| crystal | space group | system | experiment | method | result |
|---|---|---|---|---|---|
| Th2BiN2 | I4/mmm | element: Bi | - | PBEsol, harmonic | minimum PBEsol ω_opt at Γ (< 0 if imaginary) 56 cm^-1; highest zone-centre vibrational frequency in PBEsol neglecting LO–TO splitting 547 cm^-1; min ω_ph(q) over cell-doubling q (PBEsol, < 0 if imaginary) 28 cm^-1; PBEsol frequency of the most unstable phonon mode (negative, or 0 if no mode is unstable) 0 cm^-1; maximum phonon frequency (PBEsol) 653 cm^-1; mean vibrational frequency calculated with the PBEsol functional 246 cm^-1 |
| AlRu2Sb | Fm-3m | element: Sb | - | PBEsol, harmonic | minimum PBEsol ω_opt at Γ (< 0 if imaginary) 189 cm^-1; highest zone-centre vibrational frequency in PBEsol neglecting LO–TO splitting 270 cm^-1; min ω_ph(q) over cell-doubling q (PBEsol, < 0 if imaginary) 120 cm^-1; PBEsol frequency of the most unstable phonon mode (negative, or 0 if no mode is unstable) 0 cm^-1; maximum phonon frequency (PBEsol) 336 cm^-1; mean vibrational frequency calculated with the PBEsol functional 196 cm^-1 |
| Bi4PtPd | P4/mmm | - | - | PBEsol, harmonic | minimum PBEsol ω_opt at Γ (< 0 if imaginary) 54 cm^-1; highest zone-centre vibrational frequency in PBEsol neglecting LO–TO splitting 123 cm^-1; min ω_ph(q) over cell-doubling q (PBEsol, < 0 if imaginary) 27 cm^-1; PBEsol frequency of the most unstable phonon mode (negative, or 0 if no mode is unstable) 0 cm^-1; maximum phonon frequency (PBEsol) 126 cm^-1; mean vibrational frequency calculated with the PBEsol functional 87 cm^-1 |
| AgLuCa2Se4 | Cmmm | element: Ag | - | PBEsol, harmonic | minimum PBEsol ω_opt at Γ (< 0 if imaginary) -8 cm^-1; highest zone-centre vibrational frequency in PBEsol neglecting LO–TO splitting 243 cm^-1; min ω_ph(q) over cell-doubling q (PBEsol, < 0 if imaginary) -18 cm^-1; PBEsol frequency of the most unstable phonon mode (negative, or 0 if no mode is unstable) -18 cm^-1; maximum phonon frequency (PBEsol) 253 cm^-1 |
| Li2TaP2 | P-3m1 | - | - | PBEsol, harmonic | minimum PBEsol ω_opt at Γ (< 0 if imaginary) 182 cm^-1; highest zone-centre vibrational frequency in PBEsol neglecting LO–TO splitting 470 cm^-1; min ω_ph(q) over cell-doubling q (PBEsol, < 0 if imaginary) 53 cm^-1; PBEsol frequency of the most unstable phonon mode (negative, or 0 if no mode is unstable) 0 cm^-1; maximum phonon frequency (PBEsol) 499 cm^-1; mean vibrational frequency calculated with the PBEsol functional 286 cm^-1 |
| TaHf2Ge2 | P4/mbm | element: Ge | - | PBEsol, harmonic | minimum PBEsol ω_opt at Γ (< 0 if imaginary) 87 cm^-1; highest zone-centre vibrational frequency in PBEsol neglecting LO–TO splitting 278 cm^-1; min ω_ph(q) over cell-doubling q (PBEsol, < 0 if imaginary) 62 cm^-1; PBEsol frequency of the most unstable phonon mode (negative, or 0 if no mode is unstable) 0 cm^-1; maximum phonon frequency (PBEsol) 283 cm^-1; mean vibrational frequency calculated with the PBEsol functional 163 cm^-1 |
| HfGe | Cmcm | element: Ge | - | PBEsol, harmonic | minimum PBEsol ω_opt at Γ (< 0 if imaginary) 26 cm^-1; highest zone-centre vibrational frequency in PBEsol neglecting LO–TO splitting 246 cm^-1; min ω_ph(q) over cell-doubling q (PBEsol, < 0 if imaginary) 17 cm^-1; PBEsol frequency of the most unstable phonon mode (negative, or 0 if no mode is unstable) 0 cm^-1; maximum phonon frequency (PBEsol) 249 cm^-1; mean vibrational frequency calculated with the PBEsol functional 154 cm^-1 |
| OsRuB2 | P-6m2 | element: Ru | - | PBEsol, harmonic | minimum PBEsol ω_opt at Γ (< 0 if imaginary) 171 cm^-1; highest zone-centre vibrational frequency in PBEsol neglecting LO–TO splitting 752 cm^-1; min ω_ph(q) over cell-doubling q (PBEsol, < 0 if imaginary) 96 cm^-1; PBEsol frequency of the most unstable phonon mode (negative, or 0 if no mode is unstable) 0 cm^-1; maximum phonon frequency (PBEsol) 752 cm^-1; mean vibrational frequency calculated with the PBEsol functional 393 cm^-1 |
| TlLiI2 | I4/mcm | element: Tl | - | PBEsol, harmonic | minimum PBEsol ω_opt at Γ (< 0 if imaginary) 24 cm^-1; highest zone-centre vibrational frequency in PBEsol neglecting LO–TO splitting 295 cm^-1; min ω_ph(q) over cell-doubling q (PBEsol, < 0 if imaginary) 20 cm^-1; PBEsol frequency of the most unstable phonon mode (negative, or 0 if no mode is unstable) 0 cm^-1; maximum phonon frequency (PBEsol) 313 cm^-1; mean vibrational frequency calculated with the PBEsol functional 102 cm^-1 |
| NaCl-type manganese mononitride | - | - | - | PBEsol, harmonic | minimum PBEsol ω_opt at Γ (< 0 if imaginary) 352 cm^-1; highest zone-centre vibrational frequency in PBEsol neglecting LO–TO splitting 388 cm^-1; min ω_ph(q) over cell-doubling q (PBEsol, < 0 if imaginary) -86 cm^-1; PBEsol frequency of the most unstable phonon mode (negative, or 0 if no mode is unstable) -86 cm^-1; maximum phonon frequency (PBEsol) 526 cm^-1 |
| InCdRh2 | Fm-3m | - | - | PBEsol, harmonic | minimum PBEsol ω_opt at Γ (< 0 if imaginary) 155 cm^-1; highest zone-centre vibrational frequency in PBEsol neglecting LO–TO splitting 194 cm^-1; min ω_ph(q) over cell-doubling q (PBEsol, < 0 if imaginary) 76 cm^-1; PBEsol frequency of the most unstable phonon mode (negative, or 0 if no mode is unstable) 0 cm^-1; maximum phonon frequency (PBEsol) 220 cm^-1; mean vibrational frequency calculated with the PBEsol functional 146 cm^-1 |
| Pd2CsH | Fd-3m | - | - | PBEsol, harmonic | minimum PBEsol ω_opt at Γ (< 0 if imaginary) 65 cm^-1; highest zone-centre vibrational frequency in PBEsol neglecting LO–TO splitting 1144 cm^-1; min ω_ph(q) over cell-doubling q (PBEsol, < 0 if imaginary) 48 cm^-1; PBEsol frequency of the most unstable phonon mode (negative, or 0 if no mode is unstable) 0 cm^-1; maximum phonon frequency (PBEsol) 1163 cm^-1; mean vibrational frequency calculated with the PBEsol functional 332 cm^-1 |
| delafossite platinum cobaltate | - | element: Pt | highest zone-centre phonon 728 cm⁻¹ (delafossite, A1g, highest of Raman-active modes only, Raman scattering) | PBEsol, harmonic | minimum PBEsol ω_opt at Γ (< 0 if imaginary) 162 cm^-1; highest zone-centre vibrational frequency in PBEsol neglecting LO–TO splitting 709 cm^-1; min ω_ph(q) over cell-doubling q (PBEsol, < 0 if imaginary) 85 cm^-1; PBEsol frequency of the most unstable phonon mode (negative, or 0 if no mode is unstable) 0 cm^-1; maximum phonon frequency (PBEsol) 712 cm^-1; mean vibrational frequency calculated with the PBEsol functional 415 cm^-1 |
| O3-lithium cobalt oxide | - | element: Li | highest zone-centre phonon 595 cm⁻¹ (rhombohedral layered, Raman spectroscopy) | PBEsol, harmonic | minimum PBEsol ω_opt at Γ (< 0 if imaginary) 240 cm^-1; highest zone-centre vibrational frequency in PBEsol neglecting LO–TO splitting 585 cm^-1; min ω_ph(q) over cell-doubling q (PBEsol, < 0 if imaginary) 84 cm^-1; PBEsol frequency of the most unstable phonon mode (negative, or 0 if no mode is unstable) 0 cm^-1; maximum phonon frequency (PBEsol) 624 cm^-1; mean vibrational frequency calculated with the PBEsol functional 410 cm^-1 |
| Ga4MgNa | P-6m2 | - | - | PBEsol, harmonic | minimum PBEsol ω_opt at Γ (< 0 if imaginary) 85 cm^-1; highest zone-centre vibrational frequency in PBEsol neglecting LO–TO splitting 218 cm^-1; min ω_ph(q) over cell-doubling q (PBEsol, < 0 if imaginary) 47 cm^-1; PBEsol frequency of the most unstable phonon mode (negative, or 0 if no mode is unstable) 0 cm^-1; maximum phonon frequency (PBEsol) 235 cm^-1; mean vibrational frequency calculated with the PBEsol functional 144 cm^-1 |
| Rb2PdF6 | Fm-3m | - | - | PBEsol, harmonic | minimum PBEsol ω_opt at Γ (< 0 if imaginary) 56 cm^-1; highest zone-centre vibrational frequency in PBEsol neglecting LO–TO splitting 592 cm^-1; min ω_ph(q) over cell-doubling q (PBEsol, < 0 if imaginary) 34 cm^-1; PBEsol frequency of the most unstable phonon mode (negative, or 0 if no mode is unstable) 0 cm^-1; maximum phonon frequency (PBEsol) 620 cm^-1; mean vibrational frequency calculated with the PBEsol functional 236 cm^-1 |
| NiLi2O2 | P-3m1 | - | - | PBEsol, harmonic | minimum PBEsol ω_opt at Γ (< 0 if imaginary) 272 cm^-1; highest zone-centre vibrational frequency in PBEsol neglecting LO–TO splitting 563 cm^-1; min ω_ph(q) over cell-doubling q (PBEsol, < 0 if imaginary) 113 cm^-1; PBEsol frequency of the most unstable phonon mode (negative, or 0 if no mode is unstable) 0 cm^-1; maximum phonon frequency (PBEsol) 664 cm^-1; mean vibrational frequency calculated with the PBEsol functional 388 cm^-1 |
| PdYP | P63/mmc | at: A | - | PBEsol, harmonic | minimum PBEsol ω_opt at Γ (< 0 if imaginary) 52 cm^-1; highest zone-centre vibrational frequency in PBEsol neglecting LO–TO splitting 326 cm^-1; min ω_ph(q) over cell-doubling q (PBEsol, < 0 if imaginary) 57 cm^-1; PBEsol frequency of the most unstable phonon mode (negative, or 0 if no mode is unstable) 0 cm^-1; maximum phonon frequency (PBEsol) 365 cm^-1; mean vibrational frequency calculated with the PBEsol functional 172 cm^-1 |
| half-Heusler titanium nickel tin | - | element: Sn | highest zone-centre phonon 255 cm⁻¹ (Raman spectroscopy) | PBEsol, harmonic | minimum PBEsol ω_opt at Γ (< 0 if imaginary) 226 cm^-1; highest zone-centre vibrational frequency in PBEsol neglecting LO–TO splitting 255 cm^-1; min ω_ph(q) over cell-doubling q (PBEsol, < 0 if imaginary) 107 cm^-1; PBEsol frequency of the most unstable phonon mode (negative, or 0 if no mode is unstable) 0 cm^-1; maximum phonon frequency (PBEsol) 289 cm^-1; mean vibrational frequency calculated with the PBEsol functional 198 cm^-1 |
| KF3 | R-3m | - | - | PBEsol, harmonic | minimum PBEsol ω_opt at Γ (< 0 if imaginary) 107 cm^-1; highest zone-centre vibrational frequency in PBEsol neglecting LO–TO splitting 470 cm^-1; min ω_ph(q) over cell-doubling q (PBEsol, < 0 if imaginary) 50 cm^-1; PBEsol frequency of the most unstable phonon mode (negative, or 0 if no mode is unstable) 0 cm^-1; maximum phonon frequency (PBEsol) 643 cm^-1; mean vibrational frequency calculated with the PBEsol functional 205 cm^-1 |
| Os2AlSi | Fm-3m | - | - | PBEsol, harmonic | minimum PBEsol ω_opt at Γ (< 0 if imaginary) 129 cm^-1; highest zone-centre vibrational frequency in PBEsol neglecting LO–TO splitting 373 cm^-1; min ω_ph(q) over cell-doubling q (PBEsol, < 0 if imaginary) 53 cm^-1; PBEsol frequency of the most unstable phonon mode (negative, or 0 if no mode is unstable) 0 cm^-1; maximum phonon frequency (PBEsol) 403 cm^-1; mean vibrational frequency calculated with the PBEsol functional 229 cm^-1 |
| GaMg3Sr | P4/nmm | - | - | PBEsol, harmonic | minimum PBEsol ω_opt at Γ (< 0 if imaginary) 67 cm^-1; highest zone-centre vibrational frequency in PBEsol neglecting LO–TO splitting 257 cm^-1; min ω_ph(q) over cell-doubling q (PBEsol, < 0 if imaginary) 36 cm^-1; PBEsol frequency of the most unstable phonon mode (negative, or 0 if no mode is unstable) 0 cm^-1; maximum phonon frequency (PBEsol) 271 cm^-1; mean vibrational frequency calculated with the PBEsol functional 151 cm^-1 |
| TaCsB2O6 | Pmn21 | - | - | PBEsol, harmonic | minimum PBEsol ω_opt at Γ (< 0 if imaginary) 13 cm^-1; highest zone-centre vibrational frequency in PBEsol neglecting LO–TO splitting 1508 cm^-1; min ω_ph(q) over cell-doubling q (PBEsol, < 0 if imaginary) 14 cm^-1; PBEsol frequency of the most unstable phonon mode (negative, or 0 if no mode is unstable) 0 cm^-1; maximum phonon frequency (PBEsol) 1509 cm^-1; mean vibrational frequency calculated with the PBEsol functional 492 cm^-1 |
| ScNiAl5 | P4/mmm | - | - | PBEsol, harmonic | minimum PBEsol ω_opt at Γ (< 0 if imaginary) 176 cm^-1; highest zone-centre vibrational frequency in PBEsol neglecting LO–TO splitting 369 cm^-1; min ω_ph(q) over cell-doubling q (PBEsol, < 0 if imaginary) 101 cm^-1; PBEsol frequency of the most unstable phonon mode (negative, or 0 if no mode is unstable) 0 cm^-1; maximum phonon frequency (PBEsol) 387 cm^-1; mean vibrational frequency calculated with the PBEsol functional 247 cm^-1 |
| TaScGeH | I4/mmm | - | - | PBEsol, harmonic | minimum PBEsol ω_opt at Γ (< 0 if imaginary) 127 cm^-1; highest zone-centre vibrational frequency in PBEsol neglecting LO–TO splitting 875 cm^-1; min ω_ph(q) over cell-doubling q (PBEsol, < 0 if imaginary) -33 cm^-1; PBEsol frequency of the most unstable phonon mode (negative, or 0 if no mode is unstable) -33 cm^-1; maximum phonon frequency (PBEsol) 885 cm^-1 |
| In3SrGe | I4mm | element: Sr | - | PBEsol, harmonic | minimum PBEsol ω_opt at Γ (< 0 if imaginary) 27 cm^-1; highest zone-centre vibrational frequency in PBEsol neglecting LO–TO splitting 200 cm^-1; min ω_ph(q) over cell-doubling q (PBEsol, < 0 if imaginary) 27 cm^-1; PBEsol frequency of the most unstable phonon mode (negative, or 0 if no mode is unstable) 0 cm^-1; maximum phonon frequency (PBEsol) 201 cm^-1; mean vibrational frequency calculated with the PBEsol functional 92 cm^-1 |
| AgNa5Te3 | P3m1 | element: Ag | - | PBEsol, harmonic | minimum PBEsol ω_opt at Γ (< 0 if imaginary) 32 cm^-1; highest zone-centre vibrational frequency in PBEsol neglecting LO–TO splitting 203 cm^-1; min ω_ph(q) over cell-doubling q (PBEsol, < 0 if imaginary) 20 cm^-1; PBEsol frequency of the most unstable phonon mode (negative, or 0 if no mode is unstable) 0 cm^-1; maximum phonon frequency (PBEsol) 206 cm^-1; mean vibrational frequency calculated with the PBEsol functional 114 cm^-1 |
| AlAuHf | F-43m | element: Au | - | PBEsol, harmonic | minimum PBEsol ω_opt at Γ (< 0 if imaginary) 163 cm^-1; highest zone-centre vibrational frequency in PBEsol neglecting LO–TO splitting 259 cm^-1; min ω_ph(q) over cell-doubling q (PBEsol, < 0 if imaginary) 72 cm^-1; PBEsol frequency of the most unstable phonon mode (negative, or 0 if no mode is unstable) 0 cm^-1; maximum phonon frequency (PBEsol) 294 cm^-1; mean vibrational frequency calculated with the PBEsol functional 171 cm^-1 |
| LiBeBr3 | C2/m | - | - | PBEsol, harmonic | minimum PBEsol ω_opt at Γ (< 0 if imaginary) 38 cm^-1; highest zone-centre vibrational frequency in PBEsol neglecting LO–TO splitting 544 cm^-1; min ω_ph(q) over cell-doubling q (PBEsol, < 0 if imaginary) 25 cm^-1; PBEsol frequency of the most unstable phonon mode (negative, or 0 if no mode is unstable) 0 cm^-1; maximum phonon frequency (PBEsol) 575 cm^-1; mean vibrational frequency calculated with the PBEsol functional 195 cm^-1 |
| LiTlHgTe2 | I-4m2 | element: Tl | - | PBEsol, harmonic | minimum PBEsol ω_opt at Γ (< 0 if imaginary) 22 cm^-1; highest zone-centre vibrational frequency in PBEsol neglecting LO–TO splitting 265 cm^-1; min ω_ph(q) over cell-doubling q (PBEsol, < 0 if imaginary) 13 cm^-1; PBEsol frequency of the most unstable phonon mode (negative, or 0 if no mode is unstable) 0 cm^-1; maximum phonon frequency (PBEsol) 282 cm^-1; mean vibrational frequency calculated with the PBEsol functional 102 cm^-1 |
| AlYLa2 | Cmcm | - | - | PBEsol, harmonic | minimum PBEsol ω_opt at Γ (< 0 if imaginary) 38 cm^-1; highest zone-centre vibrational frequency in PBEsol neglecting LO–TO splitting 234 cm^-1; min ω_ph(q) over cell-doubling q (PBEsol, < 0 if imaginary) 11 cm^-1; PBEsol frequency of the most unstable phonon mode (negative, or 0 if no mode is unstable) 0 cm^-1; maximum phonon frequency (PBEsol) 234 cm^-1; mean vibrational frequency calculated with the PBEsol functional 111 cm^-1 |
| ordered Sr0.5Ca0.5PdH2 | P4/mmm | - | - | PBEsol, harmonic | minimum PBEsol ω_opt at Γ (< 0 if imaginary) 87 cm^-1; highest zone-centre vibrational frequency in PBEsol neglecting LO–TO splitting 1114 cm^-1; min ω_ph(q) over cell-doubling q (PBEsol, < 0 if imaginary) 52 cm^-1; PBEsol frequency of the most unstable phonon mode (negative, or 0 if no mode is unstable) 0 cm^-1; maximum phonon frequency (PBEsol) 1114 cm^-1; mean vibrational frequency calculated with the PBEsol functional 478 cm^-1 |